Calculated properties

Compound  Space group  System  Theory  Remark  Result  measured
InGa4AlSb6  P3m1  -  DFT-PBE  -  cell parameter a 4.448 angstrom; lattice parameter c 21.80 angstrom  -
ThTi2O6  C2/c  -  DFT-r2SCAN  -  cell parameter a 10.82 angstrom; unit cell dimension b 8.594 angstrom; lattice parameter c 5.199 angstrom  a = 10.799, b = 8.57, c = 5.192 Å (single crystal, single-crystal XRD, on the paper's own axes)
RuNiSi4 (ruthenium nickel silicide)  R-3m, rhombohedral  -  DFT-PBEsol  -  cell parameter a 3.862 angstrom; lattice parameter c 19.38 angstrom; D_calc 5.416 g/cm^3; mean NN distance 2.352 angstrom; closest atom–atom distance 2.325 angstrom  -
chalcopyrite AgGaSe2  I-42d  S substituting for Se, 1 in 16  DFT-PBE  -  cell parameter a 6.035 angstrom; lattice parameter c 11.24 angstrom; average nearest-neighbor distance at the 4-coordinate dopant site 2.458 angstrom; change in average atomic volume -0.921 %  -
3R-calcium digermanide  -  -  DFT-r2SCAN  -  cell parameter a 3.975 angstrom; lattice parameter c 15.73 angstrom; D_calc 4.289 g/cm^3; mean NN distance 2.726 angstrom; average bond length from Ge to its 3 closest atoms 2.543 angstrom  -
W2SeTe3  P3m1, trigonal  antimony at the tellurium position (site 3 of 3), substituted fraction x = 1/12  rev-vdW-DF2  -  cell parameter a 3.466 angstrom; lattice parameter c 13.83 angstrom; average nearest-neighbor distance at the 3-coordinate dopant site 2.780 angstrom; change in average atomic volume -0.709 %  -
Mo3VS2Te6  Pmm2, orthorhombic  -  rev-vdW-DF2  -  cell parameter a 3.442 angstrom; unit cell dimension b 13.78 angstrom; lattice parameter c 5.945 angstrom  -
SnBiSbSe4  R3m, rhombohedral  -  rev-vdW-DF2  -  cell parameter a 4.140 angstrom; lattice parameter c 39.59 angstrom  -
ZrTaC2 (zirconium tantalum carbide)  P4/mmm, tetragonal  manganese at the tantalum position, substituted fraction x = 1/8  DFT-PBE  -  cell parameter a 3.240 angstrom; lattice parameter c 4.567 angstrom; average nearest-neighbor distance at the 6-coordinate dopant site 2.312 angstrom; change in average atomic volume -0.380 %  -
Sc6GaN7 (scandium gallium nitride)  Immm, orthorhombic  zirconium at the scandium position (site 2 of 3), doped with 16.7% zirconium  DFT-PBEsol  -  cell parameter a 3.152 angstrom; unit cell dimension b 4.467 angstrom; lattice parameter c 22.00 angstrom; average nearest-neighbor distance at the 6-coordinate dopant site 2.234 angstrom; change in average atomic volume 0.805 %  -
Mo3WS4Se4  R3m, rhombohedral  antimony at the selenium position (next to 3 Mo), substituted fraction x = 1/8  r²SCAN+D3(BJ)  -  cell parameter a 6.519 angstrom; lattice parameter c 18.70 angstrom; average nearest-neighbor distance at the 3-coordinate dopant site 2.736 angstrom; change in average atomic volume 0.246 %  -
NbW3Se8 (niobium tungsten selenide)  P-6m2, hexagonal  arsenic at the selenium position (site 2 of 4), substituted fraction x = 1/24  r²SCAN+rVV10  -  cell parameter a 3.345 angstrom; lattice parameter c 25.94 angstrom; average nearest-neighbor distance at the 3-coordinate dopant site 2.531 angstrom; change in average atomic volume -0.372 %  -
rock-salt LaTe  Fm-3m  Y substituting for La, 1 in 16  DFT-PBE  -  cell parameter a 6.469 angstrom; average nearest-neighbor distance at the 6-coordinate dopant site 3.153 angstrom; change in average atomic volume -0.869 %  -
MoReS4  Cm  -  PBE+D3(BJ)  -  cell parameter a 12.15 angstrom; unit cell dimension b 3.119 angstrom; lattice parameter c 5.462 angstrom; D_calc 6.662 g/cm^3; mean NN distance 2.386 angstrom; conventional unit cell angle β 98.74 deg  -
rock-salt lead selenide  Fm-3m, cubic  -  DFT-PBE  -  cell parameter a 6.218 angstrom; D_calc 7.908 g/cm^3; mean NN distance 3.109 angstrom; closest atom–atom distance 3.109 angstrom  a = 6.14 Å (powder, X-ray diffraction), density = 8.275 g/cm³ (halite)
Ge2SiN4  P21/m, monoclinic  -  DFT-PBEsol  -  cell parameter a 7.913 angstrom; unit cell dimension b 3.035 angstrom; lattice parameter c 7.944 angstrom; D_calc 4.588 g/cm^3; mean NN distance 1.784 angstrom; conventional unit cell angle β 119.5 deg  -
Ge3Sc2Se3Te3  P-1, triclinic  -  DFT-PBEsol  -  cell parameter a 5.625 angstrom; unit cell dimension b 6.981 angstrom; lattice parameter c 7.965 angstrom  -
MnFe6  C2/m  -  DFT-PBE  doubtful  cell parameter a 10.94 angstrom; unit cell dimension b 2.470 angstrom; lattice parameter c 6.089 angstrom; D_calc 8.505 g/cm^3; mean NN distance 2.424 angstrom; conventional unit cell angle β 112.3 deg  -
HfTi2N3  P-3m1  C substituting for N (next to 6 Ti), 1 in 12  DFT-PBEsol  -  cell parameter a 3.068 angstrom; lattice parameter c 7.430 angstrom; average nearest-neighbor distance at the 6-coordinate dopant site 2.103 angstrom; change in average atomic volume 0.645 %  -
SnSi2Ge3  Cm, monoclinic  -  DFT-PBEsol  -  cell parameter a 7.023 angstrom; unit cell dimension b 12.14 angstrom; lattice parameter c 4.044 angstrom  -
CsCl-type MgRh  -  -  DFT-PBE  -  cell parameter a 3.121 angstrom; D_calc 6.947 g/cm^3; mean NN distance 2.703 angstrom; closest atom–atom distance 2.703 angstrom  a = 3.099 Å (X-ray powder diffraction)
Pb3Si3N8  C2, monoclinic  -  DFT-r2SCAN  -  cell parameter a 9.837 angstrom; unit cell dimension b 7.210 angstrom; lattice parameter c 6.828 angstrom; conventional unit cell angle β 131.3 deg  -
VTaC2 (vanadium tantalum carbide)  R-3m, rhombohedral  -  DFT (LDA)  -  cell parameter a 3.030 angstrom; lattice parameter c 14.65 angstrom  -
W3ZrS8 (tungsten zirconium sulfide)  P-6m2, hexagonal  -  PBE+D3(BJ)  -  cell parameter a 3.239 angstrom; lattice parameter c 24.18 angstrom  -